Mg₅PbNb₂Ir₈ (space group Fmm2), closely spaced impurity pair
functional: PBEsol
remark: doubtful
pair interaction energy E_int (negative values indicate attraction): 0.736 eV

GeO2 (space group Pnma)
functional: MACE-MPA-0+D3(BJ) (machine-learned potential)
enthalpy of formation: -1.8 eV atom⁻¹
experimental value: GeO2 (phase not stated): formation enthalpy = -128.6 kcal/mol, or -1.859 eV/atom (298 K)

Fr₃Y₂LuS₆ (space group C2/m)
functional: HSE06
cell volume per atom: 29 Å³/atom

MgAgBi (space group P4/nmm), selenium substitutional on bismuth (Se_{Bi}), 1 out of 8
functional: PBEsol
density of states N(E) averaged over approximately EF ± 0.4 eV: 0.271 states/eV per atom

aluminum monoselenide (space group P6₃mc), arsenic substitutional on selenium (As_{Se}) (site 4 of 4), 1 out of 24
functional: r2SCAN+D3(BJ)
remark: doubtful
net spin magnetic moment per cell: 0.125 μ_B
largest single-site spin moment (m_max): 0.029 μ_B

WMo3S4Se4 (space group Imm2), As substituting for S (next to 2 Mo and 1 W), 12.5% As
functional: HSE06
calculated HOMO-LUMO gap: 0.000 eV

rock-salt GaTe (space group Fm-3m), Bi substituting for Ga, 1 in 27
functional: r²SCAN
remark: doubtful
density of states N(E) averaged over approximately EF ± 0.4 eV: 0.465 states/eV per atom

CsNaHgTe2 (space group I-4m2), neutral Hg vacancy, 45-atom cell, from the pure elements
functional: PBEsol
defect formation energy: 1.8 eV

ScZrPSe (space group R3m), neutral native selenium interstitial (Seᵢ), 52-atom supercell
functional: PBEsol
density of states N(E) averaged over approximately EF ± 0.4 eV: 0.359 states/eV per atom

HfZr₂TiN₄ (space group C2/m), (010)-oriented surface, 4.7-Å-thick slab
functional: r2SCAN+D3(BJ)
remark: doubtful: it includes the strain energy of another functional's geometry
surface energy γ: 3.3 J m-2

D03 Fe₃Ga, molybdenum substitutional on gallium (Mo_{Ga}), 1 out of 8
functional: r2SCAN+rVV10
remark: doubtful
substitution energy: 0.7 eV

CrAg₇ (space group Fm3̄m), neutral silver vacancy (V_{Ag}) (next to 10 Ag and 2 Cr), 32-atom supercell
functional: HSEsol
density of states N(E) averaged over approximately EF ± 0.4 eV: 0.251 states/eV per atom
spin polarisation of the electronic states near the Fermi level: -6.66 %
net spin magnetic moment per cell: 18.89 μ_B
largest single-site spin moment (m_max): 4.296 μ_B

ScCuSe2 (space group P3m1), I substituting for Se (3-fold site), 1 in 18
functional: HSE06
calculated largest energy gap near the Fermi level: 1.745 eV
calculated HOMO-LUMO gap: 0.000 eV

Ge₆SiC (space group Cm), (010)-oriented surface, 9.4-Å-thick slab
functional: HSE06
E_vac − E_CBM: 4.4 eV

Au₃Cu (space group Pm3̄m), niobium substitutional on copper (Nb_{Cu}), 1 out of 8
functional: r²SCAN
a: 4.030 angstrom
mean dopant–neighbour distance over the 12 closest atoms: 2.866 angstrom
atomic volume change ΔΩ/Ω0: 1.336 %

HfZrSe₃Te (space group P3̄m1)
functional: r2SCAN+D3(BJ)
a: 3.810 angstrom
cell parameter along the c axis: 25.48 angstrom

InAl2As3 (space group P1), P substituting for As (site 6 of 6), 1 in 12
functional: WC
remark: doubtful: it includes the strain energy of another functional's geometry
substitution energy: -0.2 eV

Au₈Ag, film, in (110) orientation,, approximately 12 Å thick, {100} in cubic notation
functional: HSEsol
vacuum work function: 5.0 eV

CaCuAs (space group P6̄m2)
functional: mBEEF
remark: doubtful: it includes the strain energy of another functional's geometry
enthalpy of formation: -0.9 eV atom⁻¹

Cu₄Al, film, in (110) orientation,, approx. thickness: 12 Å, orientation: {210} (parent cubic basis), substitution: Pt for outermost Cu
functional: r²SCAN
density of states N(E) averaged over approximately EF ± 0.2 eV: 0.311 states/eV per atom

TaNb₂Mo₇W (space group Cm)
functional: r2SCAN+rVV10
density of states N(E) averaged over approximately EF ± 0.4 eV: 0.490 states/eV per atom

Rb₂MnI₆ (space group Fm3̄m), (111)-oriented surface, 12.8-Å-thick slab
functional: r²SCAN
surface energy γ: 0.1 J m-2

Au₂In (space group Cmc2₁), (100)-oriented surface, 4.4-Å-thick slab
functional: PBEsol
remark: doubtful: the cells may differ in a second way, such as a distortion that only some of them made, so their differences needn't come from the stated change
surface energy γ: 0.8 J m-2

NiAgAl₃ (space group R3m), (112̄0)-oriented surface, 5.7-Å-thick slab
functional: r²SCAN
density of states N(E) averaged over approximately EF ± 0.2 eV: 0.593 states/eV per atom

Y₂Mn₃NiSi₄ (space group P4̄m2)
functional: PBEsol+DMFT
largest long-lived d-shell local moment in the paramagnetic state: 2.488 μ_B
largest instantaneous d-electron local moment: 2.924 μ_B

Cu₂CoCrO₄ (space group C2/m), nitrogen substitutional on oxygen (N_{O}) (next to 3 Co and 1 Cu), 1 out of 16
functional: PBEsol+DMFT
largest long-lived d-shell local moment in the paramagnetic state: 2.870 μ_B
largest instantaneous d-electron local moment: 3.027 μ_B

In₂PSb (space group C2), (100)-oriented surface, 17.5-Å-thick slab
functional: vdW-DF3-opt2
remark: doubtful: it includes the strain energy of another functional's geometry
surface energy γ: 0.6 J m-2

TiV₂MoN₄ (space group P3m1), tungsten substitutional on molybdenum (W_{Mo}), 1 out of 4
functional: r²SCAN
a: 2.809 angstrom
cell parameter along the c axis: 10.79 angstrom
mean dopant–neighbour distance over the 6 closest atoms: 2.123 angstrom
atomic volume change ΔΩ/Ω0: 0.131 %

KLiCrO₄ (space group I4̄)
functional: r²SCAN
cell volume per atom: 17 Å³/atom
experimental value: KLiCrO4 (Pna21): volume = 15.01 Å³/atom (diffraction)

MgCuAs (space group P6₃mc), (101̄0)-oriented surface, 7.1-Å-thick slab
functional: HSEsol
calculated min. direct gap: 0.703 eV

Nb3Rh (space group Fm-3m), (110) surface, 4.5 Å film
functional: r2SCAN+SOC
density of states N(E) averaged over approximately EF ± 0.2 eV: 0.828 states/eV per atom

PdNi₄ (space group C2/m)
functional: PET-OMat-S (machine-learned potential)
GH: 75.77 GPa
Young's modulus (Voigt–Reuss–Hill average): 201.0 GPa
Poisson's ratio (Voigt–Reuss–Hill average): 0.327
vL (polycrystal): 5.530 km s⁻¹
transverse wave speed cT in a polycrystalline solid: 2.806 km s⁻¹
Debye temperature ΘD from the average sound velocity: 411.6 K